Calculated properties

Q: What does rVV10 give for NbVS4 [P-6m2] (under biaxial strain of -2.4% in the (0001) plane)?
A: The εzz (z normal to the (0001) plane) is 1.168 %.

Q: What does DFT-PBE give for SnTiCa2O6 [P4/mmm]?
A: The theoretical energy band gap is 1.79 eV.

Q: What does PET-OMAD-S (machine-learned potential) give for ordered W0.5Mo0.5N [P-3m1] (under biaxial strain of +3% in the (11-20) plane)?
A: The atomic volume is 10.3 Å³/atom.

Task: estimate the DFT-PBE result for CoRuSi4 [P4/mmm].
Answer: cell length a 3.739 Å, cell length c 5.968 Å, mass per unit volume 5.421 g/cm^3 and average nearest-neighbor distance 2.336 Å

Q: What does MACE-MPA-0 (machine-learned potential) give for AlAg2BC2 [P-6m2] (remark: doubtful: it relaxed to a cell whose proportions differ from the given one's by over 8%)?
A: The wavenumber of the lowest-lying optical phonon at the Brillouin zone centre (negative if imaginary) is -222.7 cm-1.

Task: estimate the DFT-PBEsol result for AgNa2TlO2 [I4mm].
Answer: incompressibility 39 GPa

Q: What does PET-OMat-S (machine-learned potential) give for RhCo2Ni [P3m1]?
A: The elastic stiffness c44 is 80.20 GPa, the isotropic Poisson ratio (VRH) is 0.282, the polycrystalline longitudinal elastic wave velocity vl is 5.756 km s⁻¹, the transverse elastic wave velocity in the polycrystal is 3.169 km s⁻¹ and the elastic-constant Debye temperature TD is 461.3 K.

Task: estimate the DFT-PBEsol result for SnSi3CGe3 [R3m].
Answer: theoretical energy band gap 0.00 eV

Q: What does DFT-PBE give for a freestanding sheet of Mo2WS6 (+1.2% in-plane biaxial strain)?
A: The conduction-band effective mass is 0.38 m0.

Q: What does MACE-MPA-0 (machine-learned potential) give for Cd3Mg3S5Se [P3m1] (remark: without LO-TO splitting)?
A: The highest Γ-point phonon frequency is 361 cm-1.

In the lab, unstrained TaPbSe2 (P-6m2) shows a = 3.447, c = 9.353 Å (295 K, powder X-ray diffraction).
Q: What does DFT (LDA) give for TaPbSe2 [P-6m2] (-1% uniaxial strain along [11-20])?
A: The cell length a is 3.397 Å, the cell length c is 9.299 Å, the mass per unit volume is 9.822 g/cm^3, the average nearest-neighbor distance is 2.669 Å, the shortest Ta nearest-neighbour distance is 2.561 Å and the first-shell Ta bond distance (max.) is 2.569 Å.

Task: estimate the DFT-r2SCAN result for TiHfSr2O6 [Amm2].
Answer: atomic volume 13.1 Å³/atom

Task: estimate the DFT-PBEsol result for CuKAs [P63/mmc].
Answer: atomic volume 24.4 Å³/atom

Task: estimate the DFT-PBEsol result for Ge5S8Se2 [P-3m1].
Answer: electronic DOS in a window of about ±0.4 eV centered on the Fermi energy 0.137 states/eV per atom

Q: What does DFT-PBEsol give for Na3OCl [Pm-3m] (under biaxial strain of -2% in the (111) plane)?
A: The hole conductivity effective mass (directional harmonic mean) is 1.588 m0, the strain-induced change in total energy is 3.350 meV/atom and the mean in-plane stress σ∥ (positive = tensile) is -1.434 GPa.

Task: estimate the r2SCAN+rVV10 result for rock-salt sodium bromide [Fm-3m] (under biaxial strain of +1.2% in the (001) plane) (remark: doubtful).
Answer: wavenumber of the lowest-lying optical phonon at the Brillouin zone centre (negative if imaginary) 135.8 cm-1

Q: What does r2SCAN+rVV10 give for TiSnTe4 [P-3m1] (pressure: 1.5 GPa)?
A: The theoretical energy band gap is 0.00 eV.

Q: What does GFN1-xTB (tight binding) give for MoWS2Se2 [P-6m2] (remark: doubtful: it relaxed to a cell whose proportions differ from the given one's by over 8%)?
A: The atomic volume is 18.2 Å³/atom.

Task: estimate the DFT-PBEsol result for NbZrN2 [P4/mmm].
Answer: cell length a 3.152 Å, cell length c 4.455 Å, mass per unit volume 7.961 g/cm^3 and average nearest-neighbor distance 2.227 Å

Q: What does HSE06@PBE give for TlGeI3 [R3m]?
A: The theoretical energy band gap is 1.29 eV.

Q: What does SevenNet-0 (machine-learned potential) give for Cs2IBr [Fm-3m] (+1.6% biaxial strain in the (001) plane)?
A: The wavenumber of the lowest-lying optical phonon at the Brillouin zone centre (negative if imaginary) is 27.70 cm-1.

Task: estimate the DFT-r2SCAN result for alpha-quartz silica (under biaxial strain of -0.5% in the (0001) plane).
Answer: εzz (z normal to the (0001) plane) 0.139 %

Q: What does PBE+D3(BJ) give for MoWS2Te2 [P3m1] (under biaxial strain of +3% in the (0001) plane)?
A: The atomic volume is 21.4 Å³/atom.

Q: What does DFT-PBE give for CuLiSi [P-62m]?
A: The atomic volume is 14.1 Å³/atom.